Simulation summary

La3AlO (Cmcm) by DFT (r2SCAN) → volume 25.9 Å3/atom
Mg4Cd3Hg3S2Se8 (Pm) by WC → volume 26.9 Å3/atom
NbWCo10Pt2Al2 (Imm2) by DFT (PBEsol) → volume 11.9 Å3/atom
Mn3CuO4 (Fmmm) by hybrid DFT (HSE06) → volume 11.3 Å3/atom
AuCl2 (Cmce) by rVV10 → volume 25.6 Å3/atom [measured: AuCl2 (P-1): volume = 25.38 Å³/atom (diffraction)]
SrSnS2 (P2_1/m) by SevenNet-l3i5 (machine-learned potential) → volume 27.2 Å3/atom
NpAu2Ge2 (Fmmm) by MACE-MPA-0 (machine-learned potential) (remark: not the ground state) → volume 20.3 Å3/atom
BaSr2Fe2PbO9 (P-3m1) by DFT (r2SCAN) → volume 12.8 Å3/atom